First-principles data

| Compound | Symmetry | System | Theory | Remark | Result | experiment |
|---|---|---|---|---|---|---|
| Mg4La5Y3 | I4/mmm | - | DFT (PBEsol) | - | E_form -0.05 eV atom⁻¹ | - |
| Al5Sb3Se3 | Pmm2 | - | DFT (PBEsol) | - | electron effective mass m* 0.20 m₀ | - |
| Y₂BiSbTe₆ | Pm, No. 6 | - | SevenNet-0 (machine-learned potential) | - | arithmetic mean of the Voigt and Reuss shear moduli 11.24 GPa; modulus of elasticity (Hill average) 30.60 GPa; Hill-averaged Poisson ratio 0.361; polycrystalline P-wave velocity 2.855 km/s; vt (polycrystal) 1.331 km/s; θD from elastic constants 138.6 K | - |
| CsRbPdH₄ | Pmmm, No. 47 | - | hybrid DFT (HSE06) | - | computed minimum direct energy gap 2.908 eV | - |
| MgVGe | P4/nmm | - | DFT (r2SCAN) | - | ρ0 × λ (∥ c) 85.22 10⁻¹⁶ Ω m² | - |
| AuGeTe4 | C2/m | +2.4% biaxial strain in the (010) plane, other dimensions held | MACE-MPA-0 (machine-learned potential) | - | lowest Γ-point phonon frequency excluding acoustic modes (imaginary reported as negative) 42.47 cm-1 | - |
| In₅Ga₂P₅As₂ | R3m, No. 160 | under biaxial strain of +1.5% in the (0001) plane, other dimensions fixed | hybrid DFT (HSE06) | - | lowest Γ-point phonon frequency excluding acoustic modes (imaginary reported as negative) 32.16 cm-1 | - |
| Mg3ZnSe4 | R-3m | - | DFT (PBEsol) | - | c13 39.06 GPa; c33 127.2 GPa; c44 40.31 GPa; Hill-averaged Poisson ratio 0.252; polycrystalline P-wave velocity 5.072 km/s; vt (polycrystal) 2.920 km/s | - |
| KCoO₂ | P4/nmm, No. 129 | -2% biaxial strain parallel to (001) | DFT (PBEsol) | not the ground state | V/N 13.9 A^3/atom | unstrained KCoO2 (P4/nmm): volume = 14.36 Å³/atom (diffraction) |
| Y₂RhGe | Amm2, No. 38 | - | PET-OMAD-S (machine-learned potential) | without LO-TO splitting | top zone-centre optical mode 211 cm-1 | - |
| MgHfAu₂ | Fm3̄m, No. 225 | fixed MgHfPd₂ cell | SevenNet-0 (machine-learned potential) | - | lowest Γ-point phonon frequency excluding acoustic modes (imaginary reported as negative) 72.86 cm-1 | - |
| HfZr₂B₂ | C2/m, No. 12 | - | hybrid DFT (HSE06) | - | computed bandgap energy 0.00 eV | - |
| CuInSiS₄ | I4̄, No. 82 | -0.5% biaxial strain parallel to (001) | DFT (r2SCAN) | - | lattice parameter along the a axis 5.568 Å; c-axis lattice parameter 9.804 Å; theoretical density 3.657 g/cc; ⟨dNN⟩ 2.208 Å; d_min(Cu–first shell) 2.299 Å; longest Cu bond length in the first coordination shell 2.299 Å | - |
| NiAuCu2 | R3m | - | AM05 | doubtful: it includes the strain energy of another functional's geometry | E_form 0.15 eV atom⁻¹ | - |
| In₂Te | P3̄m1, No. 164 | - | DFT (PBEsol) | - | V/N 29.6 A^3/atom | - |
| In₅AlP₂As₄ | R3, No. 146 | - | hybrid DFT (HSE06) | - | V/N 26.5 A^3/atom | - |
| Ge3Sn | R3m | - | PET-OMAD-S (machine-learned potential) | without LO-TO splitting | top zone-centre optical mode 260 cm-1 | - |
| AgSr₂LaSe₄ | P2/m, No. 10 | - | HISS | - | V/N 28.8 A^3/atom | - |
| Mg₂TiGa | P4/mmm, No. 123 | - | PBEsol+DMFT | - | maximum long-time d-shell magnetic moment in the paramagnetic phase 0.490 μ_B; maximum short-time (τ = 0) d-shell moment 1.809 μ_B; ratio of the quasiparticle effective mass to the band mass 1.470 | - |
| CaAgO₂ | P4/mmm, No. 123 | fixed SrAgO₂ cell | DFT (PBEsol) | - | average DOS within approximately ±0.2 eV of the Fermi level 0.156 states/eV per atom; average Fermi velocity 8.187 10⁵ m/s | - |
| ScInAlN₃ | P3̄m1, No. 164 | - | DFT (PBEsol) | - | computed minimum direct energy gap 1.385 eV | - |
| cubic GeTe | Fm3̄m, No. 225 | - | AFQMC | - | atomisation energy per atom 3.110 eV atom⁻¹ | GeTe (R3m): cohesive energy = 589 kJ/mol, or 3.05 eV per atom (heats of formation) |
| Ti₂FeIr₂PdAl₂ | P4̄m2, No. 115 | -2% biaxial strain parallel to (001) | DFT (r2SCAN) | - | average DOS within approximately ±0.2 eV of the Fermi level 0.391 states/eV per atom; spin polarization ratio near the Fermi energy 32.90 %; maximum local spin moment 1.368 μ_B; strain energy 5.615 meV/atom; average in-plane stress (σxx + σyy)/2 (tensile > 0) -2.839 GPa | - |
| CaSiO₂S | P4mm, No. 99 | - | MACE-MPA-0 (machine-learned potential) | - | V/N 13.8 A^3/atom | - |
| Ni₆FeSb | Cmmm, No. 65 | - | PET-OMat-S (machine-learned potential) | - | lowest Γ-point phonon frequency excluding acoustic modes (imaginary reported as negative) 102.7 cm-1 | - |
| HfZr₂SiO₈ | I4̄2m, No. 121 | at p = 20 GPa | hybrid DFT (HSE06) | - | computed bandgap energy 5.93 eV | - |
| W₂RuAg | Cmmm, No. 65 | - | DFT (PBEsol) | - | lowest Γ-point phonon frequency excluding acoustic modes (imaginary reported as negative) 59.58 cm-1; electron-phonon interaction constant lambda 0.485; electron mean free path at room temperature 6.785 nm | - |
| Zr₂VC₃ | P4/mmm, No. 123 | fixed Ta₂VC₃ cell | r²SCAN+SOC | - | average DOS within approximately ±0.4 eV of the Fermi level 0.324 states/eV per atom | - |
| orthorhombic perovskite YInO₃ | - | +1.5% biaxial strain parallel to (001) | hybrid DFT (HSE06) | - | lowest Γ-point phonon frequency excluding acoustic modes (imaginary reported as negative) 72.31 cm-1 | - |
| TiTaMoRu₃ | P3m1, No. 156 | - | optB86b-vdW | - | average DOS within approximately ±0.2 eV of the Fermi level 1.246 states/eV per atom | - |
| FeIr2Rh | I-4m2 | at 4 GPa | DFT (r2SCAN) | - | lattice parameter along the a axis 3.783 Å; c-axis lattice parameter 7.535 Å; theoretical density 16.73 g/cc; ⟨dNN⟩ 2.670 Å; d_min(Rh–first shell) 2.670 Å; longest Rh bond length in the first coordination shell 2.675 Å | - |
| Pb₂HfZrO₆ | Imm2, No. 44 | - | DFT (PBEsol) | - | harmonic mean of the directional hole effective masses 1.275 m₀ | - |